## LaPbSbO6 (P312), +1% equibiaxial strain in (11-20)
SCAN results
volume: 15.0 Å³ per atom

## Ga2AlP3 (I-4m2)
r2SCAN results
volume: 20.3 Å³ per atom

## double perovskite Ba2ScTaO6
LDA results
volume: 13.4 Å³ per atom

## ZrSi (F-43m)
PET-OMAD-S (machine-learned potential) results
volume: 27.0 Å³ per atom
lab value: ZrSi (Cmcm): volume = 17.49 Å³/atom (diffraction)

## Ag2Bi2S3Se (C2)
r2SCAN results
volume: 23.6 Å³ per atom

## ordered Cd0.6Hg0.4S0.8Te0.2 (Imm2), pressure: 2 GPa
PBEsol results
volume: 25.8 Å³ per atom

## K2ScO6Cl (Fm-3m)
MACE-MPA-0 (machine-learned potential) results
volume: 12.0 Å³ per atom

## Heusler MnPd2In
HISS results
volume: 16.5 Å³ per atom